Simulation summary

According to SevenNet-0 (machine-learned potential), In2AlN3 [Cmc21] (+3% equibiaxial strain in (001)) has an energy relative to the unstrained cell of 20.55 meV/atom and a mean in-plane stress, positive in tension of 7.407 GPa.

At the DFT-PBEsol level, InBNAs [P3m1] (remark: without LO-TO splitting) shows a highest zone-center phonon frequency of 914 cm-1.

At the HSEsol level, Na2MgMn3O8 [R-3m] shows a largest spin moment on one atom of 3.087 μB.

At the DFT-PBEsol level, Ti3Ga [P4/mmm] (remark: doubtful: it relaxed to a cell whose proportions differ from the given one's by over 8%) shows a volume of 16.0 Å³/atom. In experiments on Ti3Ga (P63/mmc), the volume is 16.54 Å³/atom (diffraction).